Simulation summary

PBE predicts that Pb2HfSnO6 (P4/mmm) has a theoretical band gap of 2.52 eV.
r2SCAN+rVV10 predicts that a sheet of In6TeS5 (uniaxially strained by +1.5% along a shortest lattice vector) has a theoretical band gap of 2.26 eV.
PBEsol gives a sheet of PdNb2S6 (biaxial in-plane strain ε = +3.6%) a density of states within about 0.2 eV of the Fermi level of 0.131 states/eV per atom.
PBE predicts that SnSi7 (P-43m) (-0.5% biaxial strain in the (001) plane) has a density of 2.981 g/cm³, a mean distance to the nearest neighbour of 2.408 Å, a shortest distance from Sn to its first shell of neighbours of 2.541 Å, a longest distance from Sn to its first shell of neighbours of 2.541 Å and a strain normal to the (001) plane of 0.382 %.
PBEsol gives Al3As2Sb (I-4m2) a lowest optical phonon at the zone centre (negative if imaginary) of 67.19 cm⁻¹.
MACE-MPA-0 (machine-learned potential) predicts that Tl2LiInCl6 (P-3m1) has a volume of 28.7 Å³/atom.
WC predicts that TiVC2 (R-3m) has a volume of 9.4 Å³/atom.
revPBE gives SrHfB4C4 (P4/m) (remark: doubtful: it includes the strain energy of another functional's geometry) a formation energy of -0.24 eV/atom.
rigid-ion Morse (force field) predicts that Ruddlesden-Popper barium orthostannate ((001) biaxial strain, ε = +3%) has a volume of 17.1 Å³/atom. Measurements on unstrained Ba2SnO4 (I4/mmm) find a volume of 16.17 Å³/atom (diffraction).
WC predicts that ordered Ga0.25Al0.75 (Cmmm) has a volume of 16.4 Å³/atom.
SevenNet-l3i5 (machine-learned potential) gives Ge (Cmcm) a bulk modulus of 43 GPa. When Ge (Fd-3m) is measured, the bulk modulus is 77 GPa (experimental reference value).
PW91 gives a sheet of cadmium(II) fluoride (biaxial in-plane strain ε = +3%) a mean electron effective mass of 0.55 m_e.
PBEsol+D3(BJ)-ATM gives ordered Zr0.5Ti0.5O2 (I-4m2) (remark: without LO-TO splitting) a highest zone-center phonon frequency of 667 cm-1. When Zr0.5Ti0.5O2 (alloy, Pbcn) is measured, the highest zone-centre phonon is 799 cm⁻¹ (Raman spectroscopy).
SevenNet-l3i5 (machine-learned potential) gives ordered Mg1.5Cd1.5CuO4 (Pmm2) a lowest optical phonon at the zone centre (negative if imaginary) of 57.35 cm⁻¹.
LDA predicts that Na2Nb3S6Te (P-62m) has a formation energy of -1.36 eV/atom.
PBE predicts that Rh2O3(III)-type indium sesquioxide (under biaxial strain of +3% in the (001) plane, other dimensions fixed) has a hole mass (harmonic mean over directions) of 2.469 m_e and a mean in-plane stress, positive in tension of 8.456 GPa.